Crystal & Symmetry & System & Functional & Remark & Volume [Å³/atom] & expt. \\
\hline
orthorhombic Ag$_3$Al$_4$ & Amm2 & - & r²SCAN & - & 16.8 & - \\
cubic Cu$_3$PdN & Pm$\bar{3}$m & +3% biaxial strain parallel to (110) & PBEsol & - & 11.6 & - \\
orthorhombic CsScHf$_2$O$_6$ & Amm2 & - & r²SCAN & - & 14.2 & - \\
HfZrTi2S8 & P2/m & - & optB88-vdW & - & 21.0 & - \\
trigonal CuGaOSe & P3m1 & - & PBEsol & - & 16.1 & - \\
rhombohedral InAlPSb & R3m & - & SevenNet-l3i5 (machine-learned potential) & - & 28.5 & - \\
trigonal ordered MoS$_{1.5}$Se$_{0.5}$ & P3m1 & - & PBE+D3(BJ) & - & 17.8 & - \\
In2AlSb3 & P-3m1 & - & PBEsol & - & 26.0 & - \\
tetragonal ordered Zr$_{0.5}$Ti$_{0.5}$O$_2$ & I$\bar{4}$m2 & -3% biaxial strain parallel to (001) & LDA & - & 12.3 & - \\
tetragonal FeMn$_7$C$_2$ & P4/mmm & - & MACE-MPA-0 (machine-learned potential) & - & 10.7 & - \\
tetragonal HfCoNiSi$_2$ & I$\bar{4}$m2 & +1.2% biaxial strain parallel to (001) & PBEsol & - & 13.3 & - \\
monoclinic ordered Ge$_{1.5}$Si$_{1.5}$N$_4$ & C2 & - & PBEsol & - & 10.4 & - \\
orthorhombic Ba$_2$ZrTiO$_6$ & Amm2 & -1.5% biaxial strain parallel to (001) & rigid-ion Morse (force field) & doubtful & 13.6 & - \\
trigonal GaBiO$_4$ & P3$_1$21 & - & PBE & - & 16.9 & - \\
cubic ThB$_{12}$ & Fm$\bar{3}$m & +1.2% biaxial strain parallel to (111) & r²SCAN & - & 8.6 & - \\
Hf3TiO8 & Immm & - & LDA & - & 11.5 & - \\
TaW4CN4 & P-6m2 & +3% biaxial strain in the (0001) plane & PET-OMAD-S (machine-learned potential) & - & 10.6 & - \\
monoclinic ordered Ga$_{0.75}$Al$_{0.25}$N & C2/m & - & MACE-MPA-0 (machine-learned potential) & - & 9.4 & - \\
MnPd & Pm-3m & - & LDA & not the ground state & 13.9 & volume = 15.63 Å³/atom (diffraction) \\
hexagonal MgSnSSe & P$\bar{6}$m2 & at 1.5 gigapascals & rev-vdW-DF2 & - & 29.1 & - \\
monoclinic YGaAl$_2$N$_4$ & C2/m & - & PBEsol & - & 10.2 & - \\
tetragonal Ga$_2$AlAs$_3$ & I$\bar{4}$m2 & - & r²SCAN & - & 22.8 & - \\
monoclinic NiCuAl$_2$ & P2/m & - & PET-OMat-S (machine-learned potential) & - & 13.0 & - \\
rhombohedral C & R$\bar{3}$m & - & GFN1-xTB (tight binding) & - & 8.7 & C (Fd-3m): volume = 5.67 Å³/atom (313 K, diffraction) \\
TiSi2O6 & C2 & -2.4% biaxial strain in the (001) plane & PBEsol & - & 14.0 & - \\
orthorhombic Hf$_2$NSe & Pmm2 & - & PBE & - & 16.0 & - \\
LaScO3 & P3m1 & at 1.5 GPa & SCAN & - & 13.7 & LaScO3 (Pnma) at ambient pressure: volume = 13.31 Å³/atom (diffraction) \\
orthorhombic Tl$_2$Ga$_2$SeTe$_3$ & Pmm2 & at 4.5 gigapascals & PBEsol & - & 24.7 & - \\
kawazulite (Bi$_2$SeTe$_2$) & - & - & PBE+D3(BJ) & - & 31.7 & - \\
orthorhombic ZrTaTi$_2$Si$_4$ & Pmmm & - & PET-OMat-S (machine-learned potential) & - & 16.0 & - \\
orthorhombic Ba$_2$TiSnO$_6$ & Amm2 & under uniaxial strain of -2% in the [001] direction & SevenNet-l3i5+D3(BJ) (machine-learned potential) & - & 13.6 & - \\
orthorhombic HfWO$_5$ & Pmn2$_1$ & at 2.5 gigapascals & PBE & - & 14.3 & - \\